First-principles data

- Na2 O3 Te1 in Pma2, No. 28, +1.5% strain applied along the [100] axis: GGA-PBEsol volume 15.9 Å³ per atom [experiment: unstrained Na2 O3 Te1 (P21/c): volume 14.67 Å³/atom (diffraction)]
- 2H delafossite CuGaO2: GW (G0W0 from PBEsol) computed band gap 2.10 eV [experiment: CuGaO2 (phase not stated): optical gap 3.6 eV (direct absorption edge, at F and L points)]
- γ-Mg2GeO4: r²SCAN volume 10.0 Å³ per atom [experiment: volume 10.01 Å³/atom (diffraction)]
- Al1 Nb1 O4 in Pmn21, No. 31: LAK (remark: doubtful: it includes the strain energy of another functional's geometry) energy of formation -2.84 eV per atom
- ordered LaBr1.5I1.5 in P-6, No. 174: MACE-MPA-0 (machine-learned potential) volume 36.6 Å³ per atom
- C1 N1 Zr2 in P-3m1, No. 164: MACE-MPA-0 (machine-learned potential) volume 12.7 Å³ per atom
- Cd1 Te1 in I-4m2, No. 119, in the unit cell of MnTe: LDA elastic constant C11 117.3 GPa, elastic constant C12 114.0 GPa, elastic constant C13 110.1 GPa, elastic constant C33 97.12 GPa, elastic constant C44 6.86 GPa
- ordered WS1.5Se0.5 in P-6m2, No. 187: PBE+D3(BJ) density 8.351 g/cm³, mean distance to the nearest neighbour 2.440 Å, lattice constant a 3.183 Å, lattice constant c 24.60 Å
- In2Ga2As3P in P3m1: PET-OMAD-S (machine-learned potential) volume 24.8 Å³ per atom
- vacancy-ordered double perovskite Cs2SnCl6 in Fm-3m: GGA-PBE volume 34.4 Å³ per atom [experiment: volume 30.77 Å³/atom (diffraction)]
- ordered Mg1.5Cd1.5Sb2 in P-42m, No. 111, 6 GPa: PET-MAD-S 1.6 (machine-learned potential) volume 26.6 Å³ per atom
- HfMoS4, sheet, +1.5% biaxial strain in its plane: LDA work function 6.42 eV
- ordered Ga0.25Al0.75N in Pm, No. 6: r²SCAN hole mass (harmonic mean over directions) 0.742 m_e
- C, 2D sheet, uniaxial strain εyy = +1.5%, y in-plane and ⊥ shortest lattice vector: GGA-PBEsol ionization potential 4.37 eV
- C3 Si2 Sn3 in Pm, No. 6: PBE+SOC (remark: doubtful: it includes the strain energy of another functional's geometry) energy of formation 0.64 eV per atom
- Hg3 Sb1 in Pmm2, No. 25, in the unit cell of Ag3Sb: PET-OMat-S (machine-learned potential) shear modulus (Hill average) 13.64 GPa, Young's modulus (Hill average) 39.74 GPa, Poisson's ratio (Hill average) 0.457, longitudinal speed of sound in a polycrystal 3.390 km/s, transverse speed of sound in a polycrystal 0.958 km/s, elastic Debye temperature 119.4 K